Simulation summary

AlB2-type YB2, +2.4% biaxial strain in the (0001) plane by PBE -> volume 12.5 A^3/atom; vs lab value: unstrained YB2 (P6/mmm): volume = 11.98 Å³/atom (diffraction)
In3AlP4 (indium aluminum phosphide) in Pmm2, no. 25 by LDA -> calculated bandgap 0.93 eV; vs lab value: In3AlP4 (alloy, P63mc): band gap = 2.05 eV (nanostructure, 300 K, cathodoluminescence)
Hf3ZrS5Se3 in Cm, no. 8 by r2SCAN+D3(BJ) -> electron effective mass 0.58 m₀
YInGa2O6 in R3, +3% biaxial strain in the (10-10) plane by PBE -> calculated lowest direct band-gap energy E_dir 2.057 eV
SnSi2C3 in P63mc by r2SCAN -> electron effective mass 0.62 m₀
NbTaN2 (niobium tantalum nitride) in P-6m2, no. 187 by PET-OMat-S (machine-learned potential) (remark: without LO-TO splitting) -> highest-frequency Γ mode without LO–TO splitting 624 cm^-1
AgInAsCl in I2_12_12_1, no. 24, -0.5% biaxial strain in the (001) plane by PBEsol -> lattice parameter a 6.097 angstrom, lattice parameter b 6.520 angstrom, c lattice constant 10.90 angstrom, density 5.103 g/cc, mean nearest-neighbour distance 2.561 angstrom, shortest Cl–neighbor distance in the first coordination shell 2.682 angstrom
CoNi2Si6 (cobalt nickel silicide) in Immm, no. 71, at 2.5 GPa by LAK -> electronic DOS in a window of about ±0.2 eV centered on the Fermi energy 0.117 states/eV per atom
Ni2Pt2GeSi3 in Pm, no. 6, at 10 GPa by PBEsol -> maximum first-shell Ni–neighbour separation r_max 2.847 angstrom, dilatation ΔV/V -4.745 %
Li3SnC2 (lithium tin carbide) in Imm2, no. 44 by PBE -> lattice parameter a 4.195 angstrom, lattice parameter b 5.687 angstrom, c lattice constant 17.34 angstrom, density 2.626 g/cc, mean nearest-neighbour distance 1.932 angstrom
K4NaCl5 in C2/m by PBE -> volume 30.2 A^3/atom
Pb2SeS in P4/mmm, no. 123, +2.4% uniaxial strain along [001] by CHGNet 0.3.0 (machine-learned potential) -> E(ε) − E(0) 0.517 meV atom⁻¹, uniaxial normal stress (compression negative) 0.213 GPa
AlGaO3 (aluminum gallium oxide) in R3c, no. 161 by PET-OMat-S (machine-learned potential) -> volume 9.4 A^3/atom
PbSrCuO3 (lead strontium copper oxide) in Imm2, no. 44, on the lattice of BaSrCuO3 by PBE+rVV10L -> electronic DOS in a window of about ±0.2 eV centered on the Fermi energy 0.125 states/eV per atom
Ca2NiWO6 (calcium nickel tungsten oxide) in I4/m, no. 87 by r2SCAN -> largest local magnetic moment (spin contribution) 1.672 Bohr magnetons; vs lab value: Ca2NiWO6 (P21/c): ordered moment = 1.94 μB (for Ni, at 10 K, by neutron diffraction, on a powder)
Ba3SrSn4O12 (barium strontium tin oxide) in Pmm2, no. 25, -1.2% uniaxial strain along [100] by MACE-MPA-0 (machine-learned potential) -> volume 14.4 A^3/atom
CsCl-type CoFe, -2% biaxial strain in the (001) plane by PBEsol -> magnetization M 2.21 μ_B/atom; vs lab value: unstrained CoFe (Pm-3m): saturation moment per atom = 2.42 μB (ordered alloy)
Mn2CoNiSb2 (manganese cobalt nickel antimonide) in R3m, no. 160, at 12 GPa by PBE -> electronic DOS in a window of about ±0.2 eV centered on the Fermi energy 0.315 states/eV per atom, spin polarisation of the electronic states near the Fermi level 99.95 %, largest local magnetic moment (spin contribution) 3.183 Bohr magnetons
intermetallic W6CoPt in P4/mmm, no. 123 by BLYP (remark: doubtful) -> E_form 0.12 eV per atom
intermetallic FeRu in P4/mmm, no. 123, -1% uniaxial strain along [100] by PBE+D2 (remark: doubtful) -> electronic DOS in a window of about ±0.2 eV centered on the Fermi energy 1.339 states/eV per atom, average band velocity magnitude at E_F 4.467 10⁵ m/s, E(ε) − E(0) 1.906 meV atom⁻¹, uniaxial normal stress (compression negative) -5.331 GPa
FePd6Au in P4/mmm, +1.5% biaxial strain in the (110) plane by PBE -> strain component in the direction normal to (110) -1.253 %
intermetallic CoPd3Fe2 in Amm2, no. 38 by PBEsol -> volume 13.1 A^3/atom
alpha-NaN3, at 6 GPa by rev-vdW-DF2 -> calculated lowest direct band-gap energy E_dir 4.517 eV
Ga3AlP2Sb2 in Pmm2, no. 25 by r2SCAN -> calculated bandgap 0.48 eV
Pb3C2Ge in P3m1, no. 156, +3% uniaxial strain along [0001] by PBEsol -> mean lateral strain ε_lat -1.062 %
GaAl2Sb3 in Cc by PBE -> density 4.486 g/cc, mean nearest-neighbour distance 2.694 angstrom, lattice parameter a 7.625 angstrom, lattice parameter b 13.21 angstrom, c lattice constant 7.625 angstrom, cell angle beta (conventional cell) 109.5 deg
TiAsCl in P3m1, no. 156 by PBE+D3(BJ) (remark: doubtful) -> ε(0) 45.4
BeZnSTe in Cm, no. 8, +1.6% biaxial strain in the (001) plane, other dimensions held by HSE06@PBE -> calculated lowest direct band-gap energy E_dir 2.627 eV
CdTiPAs in R3m, no. 160, -1% biaxial strain in the (0001) plane by PBEsol -> calculated bandgap 0.54 eV
intermetallic Fe2MnNi in P3m1, no. 156 by MACE-MPA-0 (machine-learned potential) -> volume 11.1 A^3/atom
In3AlSb3As in Pmmm, no. 47, +1.6% uniaxial strain along [100] by PBEsol -> calculated bandgap 0.00 eV
intermetallic Au3Ga in Pm-3m, no. 221 by PBE -> electronic DOS in a window of about ±0.2 eV centered on the Fermi energy 0.391 states/eV per atom, average band velocity magnitude at E_F 8.765 10⁵ m/s, isotropic shear modulus μ (Hill approximation) 13.20 GPa, VRH-averaged elastic modulus E 38.24 GPa, c11 131.7 GPa, c12 117.6 GPa